1. manganous carbonate (MnCO3) (R-3c), temperature: 300: Boltzmann equation in PET-OMat, on a structure that the potential relaxed and DFT didn't off-diagonal share of the lattice thermal conductivity at 300 K in an MLIP-based BTE calculation 6.00 %, Γ_4ph/Γ_total of heat-carrying modes (300 K, BTE, ML potential) 11.0 %, cutoff MFP giving half of the total lattice thermal conductivity at 300 K by the BTE with a machine-learned force field 12.1 nm, lattice thermal conductivity along the a axis at 300 K from the Boltzmann transport equation with a machine learning interatomic potential 5.72 W/(m·K), κ_lat along the b axis at 300 K from the phonon Boltzmann equation with a machine-learned potential 5.72 W/(m·K), c-axis lattice thermal conductivity at 300 K from the Boltzmann transport equation with a machine-learned potential 6.09 W/(m·K) [experimental value: thermal conductivity = 3.85 W/(m K) (polycrystal, 97% dense, 304 K, measured on a machined disk)]
2. K2Al4GeSiAs2 (P3m1), temperature: 300: Boltzmann equation in PET-MAD, on a structure that the potential relaxed and DFT didn't off-diagonal share of the lattice thermal conductivity at 300 K in an MLIP-based BTE calculation 2.19 %, Γ_4ph/Γ_total of heat-carrying modes (300 K, BTE, ML potential) 12.5 %, cutoff MFP giving half of the total lattice thermal conductivity at 300 K by the BTE with a machine-learned force field 27.4 nm, lattice thermal conductivity along the a axis at 300 K from the Boltzmann transport equation with a machine learning interatomic potential 7.12 W/(m·K), κ_lat along the b axis at 300 K from the phonon Boltzmann equation with a machine-learned potential 7.12 W/(m·K), c-axis lattice thermal conductivity at 300 K from the Boltzmann transport equation with a machine-learned potential 1.73 W/(m·K)
3. RbKGa2O4 (Pbca), temperature: 300: Boltzmann equation in PET-MAD, on a structure that the potential relaxed and DFT didn't off-diagonal share of the lattice thermal conductivity at 300 K in an MLIP-based BTE calculation 55.45 %, Γ_4ph/Γ_total of heat-carrying modes (300 K, BTE, ML potential) 17.5 %, cutoff MFP giving half of the total lattice thermal conductivity at 300 K by the BTE with a machine-learned force field 3.5 nm, lattice thermal conductivity along the a axis at 300 K from the Boltzmann transport equation with a machine learning interatomic potential 0.88 W/(m·K), κ_lat along the b axis at 300 K from the phonon Boltzmann equation with a machine-learned potential 1.09 W/(m·K), c-axis lattice thermal conductivity at 300 K from the Boltzmann transport equation with a machine-learned potential 1.47 W/(m·K)
4. caesium metagermanate (Cs2GeO3) (Cmce), temperature: 300: Boltzmann equation in PET-MAD, on a structure that the potential relaxed and DFT didn't off-diagonal share of the lattice thermal conductivity at 300 K in an MLIP-based BTE calculation 21.90 %, Γ_4ph/Γ_total of heat-carrying modes (300 K, BTE, ML potential) 10.0 %, cutoff MFP giving half of the total lattice thermal conductivity at 300 K by the BTE with a machine-learned force field 4.2 nm, lattice thermal conductivity along the a axis at 300 K from the Boltzmann transport equation with a machine learning interatomic potential 1.39 W/(m·K), κ_lat along the b axis at 300 K from the phonon Boltzmann equation with a machine-learned potential 0.59 W/(m·K), c-axis lattice thermal conductivity at 300 K from the Boltzmann transport equation with a machine-learned potential 0.69 W/(m·K)
5. CsBaYWO6 (F-43m), temperature: 300: Boltzmann equation in PET-MAD, on a structure that the potential relaxed and DFT didn't off-diagonal share of the lattice thermal conductivity at 300 K in an MLIP-based BTE calculation 7.38 %, Γ_4ph/Γ_total of heat-carrying modes (300 K, BTE, ML potential) 11.7 %, cutoff MFP giving half of the total lattice thermal conductivity at 300 K by the BTE with a machine-learned force field 14.1 nm, lattice thermal conductivity along the a axis at 300 K from the Boltzmann transport equation with a machine learning interatomic potential 3.20 W/(m·K), κ_lat along the b axis at 300 K from the phonon Boltzmann equation with a machine-learned potential 3.20 W/(m·K), c-axis lattice thermal conductivity at 300 K from the Boltzmann transport equation with a machine-learned potential 3.20 W/(m·K)
6. RuIn3 (P4_2/mnm), temperature: 300: Boltzmann equation in PET-MAD, on a structure that the potential relaxed and DFT didn't off-diagonal share of the lattice thermal conductivity at 300 K in an MLIP-based BTE calculation 4.84 %, Γ_4ph/Γ_total of heat-carrying modes (300 K, BTE, ML potential) 4.6 %, cutoff MFP giving half of the total lattice thermal conductivity at 300 K by the BTE with a machine-learned force field 45.3 nm, lattice thermal conductivity along the a axis at 300 K from the Boltzmann transport equation with a machine learning interatomic potential 4.23 W/(m·K), κ_lat along the b axis at 300 K from the phonon Boltzmann equation with a machine-learned potential 4.23 W/(m·K), c-axis lattice thermal conductivity at 300 K from the Boltzmann transport equation with a machine-learned potential 3.65 W/(m·K) [experimental value: thermal conductivity = 2 W/(m K) (polycrystal, 290 K, steady state), thermal conductivity = 5.5 W/(m K) (300 K, less the electrons' part, lattice part)]
7. Cu2Pa4O11 (C2221), temperature: 300: Boltzmann equation in PET-MAD, on a structure that the potential relaxed and DFT didn't off-diagonal share of the lattice thermal conductivity at 300 K in an MLIP-based BTE calculation 37.00 %, Γ_4ph/Γ_total of heat-carrying modes (300 K, BTE, ML potential) 10.4 %, cutoff MFP giving half of the total lattice thermal conductivity at 300 K by the BTE with a machine-learned force field 10.6 nm, lattice thermal conductivity along the a axis at 300 K from the Boltzmann transport equation with a machine learning interatomic potential 1.04 W/(m·K), κ_lat along the b axis at 300 K from the phonon Boltzmann equation with a machine-learned potential 1.31 W/(m·K), c-axis lattice thermal conductivity at 300 K from the Boltzmann transport equation with a machine-learned potential 1.25 W/(m·K)
8. zinc iron oxide (ZnFe2O4) (Fd-3m), temperature: 300: Boltzmann equation in PET-OMat, on a structure that the potential relaxed and DFT didn't off-diagonal share of the lattice thermal conductivity at 300 K in an MLIP-based BTE calculation 3.64 %, Γ_4ph/Γ_total of heat-carrying modes (300 K, BTE, ML potential) 4.2 %, cutoff MFP giving half of the total lattice thermal conductivity at 300 K by the BTE with a machine-learned force field 94.6 nm, lattice thermal conductivity along the a axis at 300 K from the Boltzmann transport equation with a machine learning interatomic potential 18.10 W/(m·K), κ_lat along the b axis at 300 K from the phonon Boltzmann equation with a machine-learned potential 18.10 W/(m·K), c-axis lattice thermal conductivity at 300 K from the Boltzmann transport equation with a machine-learned potential 18.10 W/(m·K) [experimental value: thermal conductivity = 6.28 W/(m K) (normal spinel, 298 K, approximate value)]
9. ordered Mg1.5Zn1.5As2 (I2_13), temperature: 300: Boltzmann equation in PET-MAD, on a structure that the potential relaxed and DFT didn't off-diagonal share of the lattice thermal conductivity at 300 K in an MLIP-based BTE calculation 18.47 %, Γ_4ph/Γ_total of heat-carrying modes (300 K, BTE, ML potential) 5.3 %, cutoff MFP giving half of the total lattice thermal conductivity at 300 K by the BTE with a machine-learned force field 50.9 nm, lattice thermal conductivity along the a axis at 300 K from the Boltzmann transport equation with a machine learning interatomic potential 2.00 W/(m·K), κ_lat along the b axis at 300 K from the phonon Boltzmann equation with a machine-learned potential 2.00 W/(m·K), c-axis lattice thermal conductivity at 300 K from the Boltzmann transport equation with a machine-learned potential 2.00 W/(m·K)
10. BeSiP2 (Pmc21), temperature: 300: Boltzmann equation in PET-MAD, on a structure that the potential relaxed and DFT didn't off-diagonal share of the lattice thermal conductivity at 300 K in an MLIP-based BTE calculation 0.04 %, Γ_4ph/Γ_total of heat-carrying modes (300 K, BTE, ML potential) 5.2 %, cutoff MFP giving half of the total lattice thermal conductivity at 300 K by the BTE with a machine-learned force field 307.0 nm, lattice thermal conductivity along the a axis at 300 K from the Boltzmann transport equation with a machine learning interatomic potential 136.91 W/(m·K), κ_lat along the b axis at 300 K from the phonon Boltzmann equation with a machine-learned potential 98.19 W/(m·K), c-axis lattice thermal conductivity at 300 K from the Boltzmann transport equation with a machine-learned potential 96.72 W/(m·K)
11. K2CdZn2SnTe6 (C2/c), temperature: 300: Boltzmann equation in PET-MAD, on a structure that the potential relaxed and DFT didn't off-diagonal share of the lattice thermal conductivity at 300 K in an MLIP-based BTE calculation 49.21 %, Γ_4ph/Γ_total of heat-carrying modes (300 K, BTE, ML potential) 14.3 %, cutoff MFP giving half of the total lattice thermal conductivity at 300 K by the BTE with a machine-learned force field 6.7 nm, lattice thermal conductivity along the a axis at 300 K from the Boltzmann transport equation with a machine learning interatomic potential 0.35 W/(m·K), κ_lat along the b axis at 300 K from the phonon Boltzmann equation with a machine-learned potential 0.32 W/(m·K), c-axis lattice thermal conductivity at 300 K from the Boltzmann transport equation with a machine-learned potential 0.19 W/(m·K)
12. HoCo3O6 (C2/m), temperature: 300: Boltzmann equation in PET-OMat, on a structure that the potential relaxed and DFT didn't off-diagonal share of the lattice thermal conductivity at 300 K in an MLIP-based BTE calculation 1.50 %, Γ_4ph/Γ_total of heat-carrying modes (300 K, BTE, ML potential) 3.8 %, cutoff MFP giving half of the total lattice thermal conductivity at 300 K by the BTE with a machine-learned force field 22.8 nm, lattice thermal conductivity along the a axis at 300 K from the Boltzmann transport equation with a machine learning interatomic potential 27.52 W/(m·K), κ_lat along the b axis at 300 K from the phonon Boltzmann equation with a machine-learned potential 21.73 W/(m·K), c-axis lattice thermal conductivity at 300 K from the Boltzmann transport equation with a machine-learned potential 9.91 W/(m·K)
13. NaBiTeSe (R3m), temperature: 300: Boltzmann equation in PET-MAD, on a structure that the potential relaxed and DFT didn't off-diagonal share of the lattice thermal conductivity at 300 K in an MLIP-based BTE calculation 14.74 %, Γ_4ph/Γ_total of heat-carrying modes (300 K, BTE, ML potential) 11.1 %, cutoff MFP giving half of the total lattice thermal conductivity at 300 K by the BTE with a machine-learned force field 9.4 nm, lattice thermal conductivity along the a axis at 300 K from the Boltzmann transport equation with a machine learning interatomic potential 1.37 W/(m·K), κ_lat along the b axis at 300 K from the phonon Boltzmann equation with a machine-learned potential 1.37 W/(m·K), c-axis lattice thermal conductivity at 300 K from the Boltzmann transport equation with a machine-learned potential 0.73 W/(m·K)
14. cristobalite-type BAsO4 (I-4), temperature: 300: Boltzmann equation in PET-MAD, on a structure that the potential relaxed and DFT didn't off-diagonal share of the lattice thermal conductivity at 300 K in an MLIP-based BTE calculation 0.22 %, Γ_4ph/Γ_total of heat-carrying modes (300 K, BTE, ML potential) 9.9 %, cutoff MFP giving half of the total lattice thermal conductivity at 300 K by the BTE with a machine-learned force field 74.6 nm, lattice thermal conductivity along the a axis at 300 K from the Boltzmann transport equation with a machine learning interatomic potential 43.52 W/(m·K), κ_lat along the b axis at 300 K from the phonon Boltzmann equation with a machine-learned potential 43.52 W/(m·K), c-axis lattice thermal conductivity at 300 K from the Boltzmann transport equation with a machine-learned potential 36.27 W/(m·K)
15. ScGaO3 (C2/m), temperature: 300, grain: 20: Boltzmann equation in PET-MAD, on a structure that the potential relaxed and DFT didn't off-diagonal share of the lattice thermal conductivity at 300 K in an MLIP-based BTE calculation 1.59 %, Γ_4ph/Γ_total of heat-carrying modes (300 K, BTE, ML potential) 4.3 %, cutoff MFP giving half of the total lattice thermal conductivity at 300 K by the BTE with a machine-learned force field 51.8 nm, lattice thermal conductivity along the a axis at 300 K from the Boltzmann transport equation with a machine learning interatomic potential 13.40 W/(m·K), κ_lat along the b axis at 300 K from the phonon Boltzmann equation with a machine-learned potential 28.71 W/(m·K), c-axis lattice thermal conductivity at 300 K from the Boltzmann transport equation with a machine-learned potential 16.35 W/(m·K)
16. Ba2OsO6 (P-3m1), temperature: 300, grain: 50: Boltzmann equation in PET-MAD, on a structure that the potential relaxed and DFT didn't off-diagonal share of the lattice thermal conductivity at 300 K in an MLIP-based BTE calculation 5.00 %, Γ_4ph/Γ_total of heat-carrying modes (300 K, BTE, ML potential) 8.3 %, cutoff MFP giving half of the total lattice thermal conductivity at 300 K by the BTE with a machine-learned force field 13.3 nm, lattice thermal conductivity along the a axis at 300 K from the Boltzmann transport equation with a machine learning interatomic potential 4.36 W/(m·K), κ_lat along the b axis at 300 K from the phonon Boltzmann equation with a machine-learned potential 4.36 W/(m·K), c-axis lattice thermal conductivity at 300 K from the Boltzmann transport equation with a machine-learned potential 2.86 W/(m·K)
17. SnVBO4 (Pnma), temperature: 300: Boltzmann equation in PET-OMat, on a structure that the potential relaxed and DFT didn't off-diagonal share of the lattice thermal conductivity at 300 K in an MLIP-based BTE calculation 6.92 %, Γ_4ph/Γ_total of heat-carrying modes (300 K, BTE, ML potential) 5.5 %, cutoff MFP giving half of the total lattice thermal conductivity at 300 K by the BTE with a machine-learned force field 52.8 nm, lattice thermal conductivity along the a axis at 300 K from the Boltzmann transport equation with a machine learning interatomic potential 3.90 W/(m·K), κ_lat along the b axis at 300 K from the phonon Boltzmann equation with a machine-learned potential 5.89 W/(m·K), c-axis lattice thermal conductivity at 300 K from the Boltzmann transport equation with a machine-learned potential 4.68 W/(m·K)
18. Cs2NaVO4 (P2_1/m), temperature: 300: Boltzmann equation in PET-MAD, on a structure that the potential relaxed and DFT didn't off-diagonal share of the lattice thermal conductivity at 300 K in an MLIP-based BTE calculation 21.81 %, Γ_4ph/Γ_total of heat-carrying modes (300 K, BTE, ML potential) 15.2 %, cutoff MFP giving half of the total lattice thermal conductivity at 300 K by the BTE with a machine-learned force field 7.7 nm, lattice thermal conductivity along the a axis at 300 K from the Boltzmann transport equation with a machine learning interatomic potential 0.74 W/(m·K), κ_lat along the b axis at 300 K from the phonon Boltzmann equation with a machine-learned potential 0.88 W/(m·K), c-axis lattice thermal conductivity at 300 K from the Boltzmann transport equation with a machine-learned potential 0.83 W/(m·K)
19. AgAl3Sb2Te2 (Pmc2_1), temperature: 300: Boltzmann equation in PET-MAD, on a structure that the potential relaxed and DFT didn't off-diagonal share of the lattice thermal conductivity at 300 K in an MLIP-based BTE calculation 2.29 %, Γ_4ph/Γ_total of heat-carrying modes (300 K, BTE, ML potential) 17.1 %, cutoff MFP giving half of the total lattice thermal conductivity at 300 K by the BTE with a machine-learned force field 50.6 nm, lattice thermal conductivity along the a axis at 300 K from the Boltzmann transport equation with a machine learning interatomic potential 5.51 W/(m·K), κ_lat along the b axis at 300 K from the phonon Boltzmann equation with a machine-learned potential 1.91 W/(m·K), c-axis lattice thermal conductivity at 300 K from the Boltzmann transport equation with a machine-learned potential 4.30 W/(m·K)
20. BiCuO2 (C2/c), temperature: 300: Boltzmann equation in PET-MAD, on a structure that the potential relaxed and DFT didn't off-diagonal share of the lattice thermal conductivity at 300 K in an MLIP-based BTE calculation 5.00 %, Γ_4ph/Γ_total of heat-carrying modes (300 K, BTE, ML potential) 14.0 %, cutoff MFP giving half of the total lattice thermal conductivity at 300 K by the BTE with a machine-learned force field 14.6 nm, lattice thermal conductivity along the a axis at 300 K from the Boltzmann transport equation with a machine learning interatomic potential 3.94 W/(m·K), κ_lat along the b axis at 300 K from the phonon Boltzmann equation with a machine-learned potential 0.84 W/(m·K), c-axis lattice thermal conductivity at 300 K from the Boltzmann transport equation with a machine-learned potential 3.12 W/(m·K)
21. CsTlZrSe3 (P2_1/c), temperature: 300: Boltzmann equation in PET-MAD, on a structure that the potential relaxed and DFT didn't off-diagonal share of the lattice thermal conductivity at 300 K in an MLIP-based BTE calculation 32.13 %, Γ_4ph/Γ_total of heat-carrying modes (300 K, BTE, ML potential) 12.9 %, cutoff MFP giving half of the total lattice thermal conductivity at 300 K by the BTE with a machine-learned force field 3.0 nm, lattice thermal conductivity along the a axis at 300 K from the Boltzmann transport equation with a machine learning interatomic potential 0.29 W/(m·K), κ_lat along the b axis at 300 K from the phonon Boltzmann equation with a machine-learned potential 0.20 W/(m·K), c-axis lattice thermal conductivity at 300 K from the Boltzmann transport equation with a machine-learned potential 0.98 W/(m·K)
22. YRhTeO6 (P312), temperature: 300: Boltzmann equation in PET-MAD, on a structure that the potential relaxed and DFT didn't off-diagonal share of the lattice thermal conductivity at 300 K in an MLIP-based BTE calculation 1.13 %, Γ_4ph/Γ_total of heat-carrying modes (300 K, BTE, ML potential) 3.1 %, cutoff MFP giving half of the total lattice thermal conductivity at 300 K by the BTE with a machine-learned force field 48.7 nm, lattice thermal conductivity along the a axis at 300 K from the Boltzmann transport equation with a machine learning interatomic potential 14.95 W/(m·K), κ_lat along the b axis at 300 K from the phonon Boltzmann equation with a machine-learned potential 14.95 W/(m·K), c-axis lattice thermal conductivity at 300 K from the Boltzmann transport equation with a machine-learned potential 9.77 W/(m·K)
23. tricalcium divanadate (Ca3V2O8) (C2/c), temperature: 300: Boltzmann equation in PET-MAD, on a structure that the potential relaxed and DFT didn't off-diagonal share of the lattice thermal conductivity at 300 K in an MLIP-based BTE calculation 34.75 %, Γ_4ph/Γ_total of heat-carrying modes (300 K, BTE, ML potential) 7.3 %, cutoff MFP giving half of the total lattice thermal conductivity at 300 K by the BTE with a machine-learned force field 4.8 nm, lattice thermal conductivity along the a axis at 300 K from the Boltzmann transport equation with a machine learning interatomic potential 1.74 W/(m·K), κ_lat along the b axis at 300 K from the phonon Boltzmann equation with a machine-learned potential 2.25 W/(m·K), c-axis lattice thermal conductivity at 300 K from the Boltzmann transport equation with a machine-learned potential 2.28 W/(m·K) [experimental value: Ca3V2O8 (R3c): thermal conductivity = 0.014 W/(cm K), or 1.4 W/(m K) (single crystal)]
24. MgMnO2 (R-3m), temperature: 300: Boltzmann equation in PET-OMat, on a structure that the potential relaxed and DFT didn't off-diagonal share of the lattice thermal conductivity at 300 K in an MLIP-based BTE calculation 3.00 %, Γ_4ph/Γ_total of heat-carrying modes (300 K, BTE, ML potential) 9.0 %, cutoff MFP giving half of the total lattice thermal conductivity at 300 K by the BTE with a machine-learned force field 21.9 nm, lattice thermal conductivity along the a axis at 300 K from the Boltzmann transport equation with a machine learning interatomic potential 13.11 W/(m·K), κ_lat along the b axis at 300 K from the phonon Boltzmann equation with a machine-learned potential 13.11 W/(m·K), c-axis lattice thermal conductivity at 300 K from the Boltzmann transport equation with a machine-learned potential 11.46 W/(m·K)